Q: What does PBEsol give for SiO<sub>2</sub> [Ima2] (biaxially strained by +1% in the (001) plane)?
A: The calculated smallest direct gap is 5.816 eV.
In experiments on unstrained SiO2 (P42/mnm), the optical gap is 8.75 eV (single crystal, 290 K, optical absorption threshold).

Q: What does HSEsol give for ordered In<sub>1.5</sub>Al<sub>0.5</sub>O<sub>3</sub> [R3]?
A: The calculated smallest direct gap is 3.103 eV.

Task: estimate the HSE06@PBE result for SbGa<sub>4</sub>PAs<sub>4</sub> [Cm] (remark: doubtful).
Answer: calculated smallest direct gap 1.026 eV

Task: estimate the HSEsol result for SnTiPb<sub>2</sub>O<sub>6</sub> [P4/mmm].
Answer: calculated smallest direct gap 3.406 eV

Task: estimate the HSE06 result for layered perovskite Cs<sub>3</sub>Sb<sub>2</sub>Br<sub>9</sub> ([1-100] axis strained uniaxially by +1%).
Answer: calculated smallest direct gap 2.593 eV
When unstrained Cs3Sb2Br9 (P-3m1) is measured, the optical gap is 2.66 eV (powder, exciton absorption peak).

Q: What does rev-vdW-DF2 give for MgPb3O4 [I4mm] (+1.5% biaxial strain in the (001) plane)?
A: The calculated smallest direct gap is 2.122 eV.

Q: What does HSE06 give for Ti<sub>2</sub>La<sub>2</sub>O<sub>7</sub> pyrochlore (+1.5% [110] uniaxial strain, lateral dimensions fixed)?
A: The calculated smallest direct gap is 4.244 eV.
In the lab, unstrained Ti2La2O7 (monoclinic perovskite, P21) shows a band gap of 3.8 eV.

Q: What does HSE06@PBE give for willemite-II Si<sub>3</sub>N<sub>4</sub> [I-43d] ([001] axis strained uniaxially by -1.5%)?
A: The calculated smallest direct gap is 5.680 eV.
When unstrained Si3N4 (Fd-3m) is measured, the band gap is 4.85 eV (powder, soft X-ray emission and absorption).

Q: What does PBE give for ZrHfSi<sub>2</sub>O<sub>8</sub> [I-4]?
A: The calculated smallest direct gap is 4.465 eV.

Q: What does PBEsol give for InZn<sub>2</sub>CuS<sub>4</sub> [I-42m] (fixed CuZn<sub>2</sub>GaS<sub>4</sub> cell)?
A: The calculated smallest direct gap is 1.015 eV.

Q: What does LAK give for defect chalcopyrite In<sub>2</sub>HgTe<sub>4</sub> [I-4]?
A: The calculated smallest direct gap is 1.090 eV.
When In2HgTe4 (I-4) is measured, the band gap is 0.86 eV (defect chalcopyrite, 298 K, structure assignment uncertain).

Q: What does HSE06 give for ZnO [P4/mmm] (biaxially strained by +2.4% in the (001) plane) (remark: doubtful: the step to a band edge, which was taken from another method's bands, may not hold here)?
A: The calculated smallest direct gap is 3.168 eV.
Experimentally, unstrained ZnO (P63mc) has a band gap of 3.37 eV (300 K).

Q: What does HSE06 give for α-CaF<sub>2</sub>?
A: The calculated smallest direct gap is 9.719 eV.
In experiments on it, the smallest direct gap is 12.1 eV (far-UV reflectance).

Q: What does HSE06@PBE give for Cd<sub>2</sub>Sb<sub>2</sub>O<sub>7</sub> [Fd-3m]?
A: The calculated smallest direct gap is 2.244 eV.

Q: What does HSE06@PBE give for ilmenite-type NbNaO<sub>3</sub>?
A: The calculated smallest direct gap is 6.054 eV.
In experiments on NbNaO3 (Pbcm), the smallest direct gap is 4.45 eV (295 K, spectroscopic ellipsometry).

Q: What does r2SCAN+rVV10 give for YIn4N5 [I4/mmm]?
A: The calculated smallest direct gap is 0.544 eV.